We ran DFT-HSE06 on BaLaO$_{6}$Ti$_{2}$ (P4/mmm) and found that its calculated bandgap energy is 0.00 eV.

When RbLiBr2 (Immm) (under 4.5 GPa pressure) is calculated with DD-RSH-CAM, the calculated bandgap energy is 7.37 eV.

When TiNbCN (P-3m1) (on the lattice of TiMoCN) is calculated with DFT-r2SCAN, the calculated bandgap energy is 0.00 eV.

We ran DFT-r2SCAN on Bi$_{4}$O$_{7}$ (P$\bar{1}$) and found that its calculated bandgap energy is 1.55 eV. When Bi4O7 (P-1) is measured, the band gap is 1.82 eV (powder, UV-vis diffuse reflectance).

We ran HSEsol on GaSbS2 (P2/c) and found that its calculated bandgap energy is 0.00 eV.

We ran DD-r2SCANH+SOC on BiFTe (P3m1) and found that its calculated bandgap energy is 0.78 eV.

We ran DFT-HSE06 on CdHfIn$_{2}$O$_{6}$ (R3) (using the CdIn$_{2}$GeO$_{6}$ cell parameters) and found that its calculated bandgap energy is 3.84 eV.

We ran DFT-r2SCAN on AgBa$_{2}$Cu$_{3}$O$_{4}$ (C2/m) (-2% uniaxial strain parallel to [010]) and found that its calculated bandgap energy is 1.91 eV.

We ran DFT-HSE06 on CoPt2Ni (P2/m) (+2.4% biaxial strain in the (001) plane) and found that its calculated bandgap energy is 0.00 eV.

We ran DFT-HSE06 on Mo$_{3}$N$_{4}$Nb (I4/mmm) and found that its calculated bandgap energy is 0.00 eV.

We ran rSCAN on SiTi$_{2}$ (I4/mcm) and found that its calculated bandgap energy is 0.00 eV.

When NaMoTl2F6 (Fm-3m) is calculated with DFT-HSE06, the calculated bandgap energy is 2.73 eV.